Simulation summary

r²SCAN predicts that Al3Be16Co4 (No. 215) has a volume of 9 Å³/atom.
HSE gives BiGeTe3 (No. 148) a volume of 36 Å³/atom.
r²SCAN predicts that O4RuTl2 (No. 62) has a volume of 19 Å³/atom.
r²SCAN+rVV10 predicts that CdTe2 (Pbca) has a volume of 31 Å³/atom.
r²SCAN+rVV10 predicts that ordered InAs0.25P0.75 (No. 121) has a volume of 26 Å³/atom.
r²SCAN+rVV10 predicts that BaTe6W6 (No. 174) has a volume of 28 Å³/atom.
r²SCAN+rVV10 predicts that BaGe2 (Pnma) has a volume of 30 Å³/atom. Measurements on BaGe2 (I41/amd) find a volume of 27.93 Å³/atom (diffraction).
r²SCAN predicts that IrO4Sr2 (No. 189) has a volume of 14 Å³/atom. Experiment gives IrO4Sr2 (I41/acd) a volume of 13.89 Å³/atom (diffraction).
r²SCAN+U gives HgO6V2 (No. 60) a volume of 11 Å³/atom. In experiments on HgO6V2 (Pbca), the volume is 11.69 Å³/atom (293 K, diffraction).
r²SCAN+U+rVV10 predicts that F8MoNb (No. 65) has a volume of 12 Å³/atom.
r²SCAN predicts that IrPtRa6 (No. 146) has a volume of 55 Å³/atom.
r²SCAN+U predicts that AlWO4 (Pmn21) has a volume of 11 Å³/atom. Measurements on AlWO4 (C2/m) find a volume of 9.78 Å³/atom (diffraction).